DFT-r2SCAN gives the (11-20) Ca2P surface (space group R-3m) (film 18.7 angstroms in thickness) a DOS within ~0.2 eV of EF of 0.455 states/eV per atom.
DFT-PBE predicts that the (10-10) BaCu surface (space group P63/mmc) (film 11.7 angstroms in thickness) has a DOS within ~0.2 eV of EF of 0.792 states/eV per atom.
DFT (LDA) gives the (11-20) 9R-zinc monosulfide surface (film 3.7 angstroms in thickness) a surface energy σ of 0.53 J m-2.
DFT (LDA) gives the (11-20) ordered ZnS0.5Se0.5 surface (space group P3m1) (film 5.8 angstroms in thickness) (remark: doubtful: it includes the strain energy of another functional's geometry) a surface energy σ of 0.54 J m-2.
DFT-PBEsol predicts that a neutral La-on-Sc antisite in orthorhombic LaScO3 (space group Pnma) (40-atom cell, from the pure elements) has a formation energy of 2.50 eV.
DFT-PBEsol predicts that a film, in (110) orientation, of CoFe (approximately 10 Å thick, with Pt on the outermost Fe sites) has an average nearest-neighbor distance of 2.395 angstrom, a vertical height h between the lowest and highest atoms of 8.314 angstrom and a first-neighbor distance from a substitutional site to the film's host atoms of 2.441 angstrom.
DFT-r2SCAN predicts that a film, in (10-10) orientation, of zinc monoxide (approximately 14 Å thick, with Mg on the outermost Zn sites) has a CBM depth below vacuum of 3.79 eV.
PET-OMat-S (machine-learned potential) gives Ta2NbC3 (space group Immm) a cell volume per atom of 11.3 Å³/atom.
DFT (LDA) predicts that substitutional Sc on the Mo site (ScMo) (site 2 of 4) in ordered MoSe0.75S1.25 (space group Cm) (dopant: Sc, 12.5%) has a calculated largest eigenvalue gap in the neighborhood of the Fermi level of 0.366 eV and a calculated E_LUMO − E_HOMO of 0.000 eV.
DFT-PBE gives the (11-20) ordered HgS0.5Te0.5 surface (space group R3m) (film 4.4 angstroms in thickness) (remark: doubtful: it includes the strain energy of another functional's geometry) a surface energy σ of 0.03 J m-2.
DFT-PBEsol predicts that ordered ZnS0.8Te0.2 (space group I-4m2) has a mh* (harmonic average over directions) of 0.454 m0.
When BN (F-43m) is measured, the volume is 5.91 Å³/atom (diffraction). DFT-PBE gives wurtzite boron nitride a cell volume per atom of 6.0 Å³/atom.
MACE-MPA-0 (machine-learned potential) predicts that Al2InGa3Sb6 (space group P31m) has a longitudinal wave velocity of the polycrystalline aggregate of 4.032 km s⁻¹, a transverse sound velocity vt of the polycrystalline aggregate of 2.199 km s⁻¹ and a Debye temperature from elastic constants of 233.0 K.
Experiment gives Sn3N4 (Fd-3m) an ionisation energy of 5.9 eV (film). DFT-PBEsol gives the (0001) beta-tritin tetranitride surface (film 6.9 angstroms in thickness) an ionization potential (IP) of 5.28 eV.
DFT-r2SCAN gives Cs4Bi3Cl3 (space group Cm) an average Bi nearest-neighbor distance of 2.955 angstrom.
DFT-PBEsol gives Cs2AgSbCl6 double perovskite (space group Fm-3m) a direction-averaged optical dielectric constant of 4.868, a zero-frequency electronic refractive index (directional average) of 2.206 and a linear birefringence (e-ray index minus o-ray index) of 0.000.
r2SCAN+D3(BJ) predicts that a neutral Se-site vacancy (VSe) in ordered Hf0.5Zr0.5SeTe (space group P-3m1) (relative to the pure elements, supercell of 24 atoms) has a formation energy of 4.20 eV.
DFT-PBE predicts that the (001) iron difluoride surface (space group P42/mnm) (film 7.1 angstroms in thickness) (remark: not the ground state) has a largest local spin magnetic moment μ_spin of 3.730 μB, a DOS within ~0.2 eV of EF of 0.351 states/eV per atom and a DOS spin polarization near EF of -100 %.
Experimentally, SiO2 (α-quartz, P3121) has a formation enthalpy of -217.5 kcal/mol (rotating-bomb calorimetry). DFT-PBE gives SiO2 (space group P6422) a formation energy per atom of -2.77 eV per atom.
DFT-PBEsol predicts that the (11-20) cadmium germanium nitride surface (space group P3m1) (film 9.8 angstroms in thickness) has a CBM depth below vacuum of 4.91 eV.
SCAN predicts that GeSi2N4 (space group P21/m) (remark: doubtful: it includes the strain energy of another functional's geometry) has a formation energy per atom of -0.93 eV per atom.
HSE06@PBE gives a 2D sheet of γ-zinc(II) chloride (2-layer slab) a CBM depth below vacuum of 3.24 eV.
DFT-PBE predicts that fluorite-type cobalt disilicide (space group Fm-3m) has a DOS within ~0.4 eV of EF of 0.352 states/eV per atom.
DFT-PBE gives substitutional Ru on the Co site (RuCo) in cubic cobalt monogermanide (1/16 substitution) a unit-cell edge length a of 4.658 angstrom, a mean dopant-site bond length (CN = 13) of 2.700 angstrom and a change in cell volume per atom of 1.262 %.